First-principles data

Experiment gives undoped MgTiO3 (R-3) a band gap of 3.7 eV (298 K). Na substituting for Ti in LiNbO3-type MgTiO3 (R3c) (1 in 8) was studied in r²SCAN, where its calculated maximum bandgap in the neighbourhood of the Fermi energy equals 2.502 eV and its calculated gap between the highest occupied and lowest unoccupied levels equals 0.857 eV.
AlGa<sub>3</sub>P<sub>3</sub>As (Pmm2, #25) was studied in HSE06, where its calculated maximum bandgap in the neighbourhood of the Fermi energy equals 2.170 eV and its calculated gap between the highest occupied and lowest unoccupied levels equals 2.170 eV.
Experiment gives undoped CuYO2 (phase not stated) an optical gap of 3.5 eV. Hg<sub>Cu</sub> in 2H-CuYO<sub>2</sub> (P6<sub>3</sub>/mmc, #194) (1 in 8) was studied in GGA-PBEsol, where its calculated maximum bandgap in the neighbourhood of the Fermi energy equals 1.119 eV and its calculated gap between the highest occupied and lowest unoccupied levels equals 0.080 eV.
A neutral N vacancy (site 5 of 5) in Al3B2N5 (R3m) (40-atom cell) was studied in HSE06, where its calculated maximum bandgap in the neighbourhood of the Fermi energy equals 2.486 eV, its calculated gap between the highest occupied and lowest unoccupied levels equals 0.432 eV, its total magnetization of the cell equals 1 μB and its maximum local spin moment equals 0.062 μB.
Within GGA-PBEsol, P substituting for Zn in ZnGeO3 (Pnma) (12.5% P) is found to have a calculated maximum bandgap in the neighbourhood of the Fermi energy of 0.719 eV and a calculated gap between the highest occupied and lowest unoccupied levels of 0.000 eV.
Experiment gives undoped MgGeO3 (Pbca) an optical gap of 5.68 eV (polycrystal, 295 K, diffuse reflectance). Mo<sub>Mg</sub> (site 2 of 2) in clinopyroxene MgGeO<sub>3</sub> (25% Mo) was studied in HSE06 (remark: doubtful: the moment doesn't fit the electron count, so bands are partly filled on this k-mesh), where its calculated maximum bandgap in the neighbourhood of the Fermi energy equals 1.681 eV, its calculated gap between the highest occupied and lowest unoccupied levels equals 0.000 eV, its total magnetization of the cell equals 3.167 μB and its maximum local spin moment equals 1.993 μB.
Cr<sub>Mn</sub> in Mn<sub>2</sub>RaO<sub>3</sub> (C2/m, #12) (1 in 12) was studied in GGA-PBEsol, where its calculated maximum bandgap in the neighbourhood of the Fermi energy equals 0.569 eV and its calculated gap between the highest occupied and lowest unoccupied levels equals 0.569 eV.
Within HSE06, Nb<sub>Sn</sub> in TlHSnF<sub>6</sub> (P1, #1) (1 in 4) is found to have a calculated maximum bandgap in the neighbourhood of the Fermi energy of 2.946 eV, a calculated gap between the highest occupied and lowest unoccupied levels of 2.225 eV, a total magnetization of the cell of 1 μB and a maximum local spin moment of 0.808 μB.
Within PBE0, Cu<sub>i</sub><sup>×</sup> in ZrBr<sub>2</sub>I<sub>2</sub> (P-1, #2) (30-atom cell) (remark: doubtful) is found to have a calculated maximum bandgap in the neighbourhood of the Fermi energy of 1.763 eV.
alpha-RbN<sub>3</sub> was studied in GW (G0W0 from r2SCAN), where its calculated maximum bandgap in the neighbourhood of the Fermi energy equals 7.072 eV and its calculated gap between the highest occupied and lowest unoccupied levels equals 7.072 eV.
Experiment gives undoped WAg2O4 (Fd-3m) a band gap of 3.21 eV (powder, diffuse reflectance). Cd<sub>Ag</sub> (site 3 of 4) in WAg<sub>2</sub>O<sub>4</sub> (Pnnm, #58) (1 in 16) was studied in r²SCAN, where its calculated maximum bandgap in the neighbourhood of the Fermi energy equals 1.577 eV and its calculated gap between the highest occupied and lowest unoccupied levels equals 0.000 eV.
Within M06-SX, CdHg2STe2 (Cm) is found to have a calculated maximum bandgap in the neighbourhood of the Fermi energy of 0.882 eV and a calculated gap between the highest occupied and lowest unoccupied levels of 0.882 eV.
When P (orthorhombic layered black phosphorus, Cmce) is measured, the band gap is 0.3 eV (electrical measurements). Within rVV10, P (Amm2) is found to have a calculated maximum bandgap in the neighbourhood of the Fermi energy of 0.672 eV and a calculated gap between the highest occupied and lowest unoccupied levels of 0.672 eV.
Sb substituting for Mg in MgZnSe2 (I-42d) (1 in 8) was studied in DD-RSH-CAM, where its calculated maximum bandgap in the neighbourhood of the Fermi energy equals 1.082 eV and its calculated gap between the highest occupied and lowest unoccupied levels equals 0.000 eV.
In<sub>Sn</sub> in Sn<sub>2</sub>Zn<sub>2</sub>AsSb<sub>3</sub> (C2, #5) (1 in 8) was studied in HSE06, where its calculated maximum bandgap in the neighbourhood of the Fermi energy equals 0.347 eV and its calculated gap between the highest occupied and lowest unoccupied levels equals 0.000 eV.
Se<sub>Sn</sub><sup>×</sup> in Sn<sub>2</sub>ZrHf<sub>2</sub>Se<sub>10</sub> (P-3m1, #164) (45-atom cell) was studied in HSE06+D3(BJ), where its calculated maximum bandgap in the neighbourhood of the Fermi energy equals 1.156 eV and its calculated gap between the highest occupied and lowest unoccupied levels equals 1.156 eV.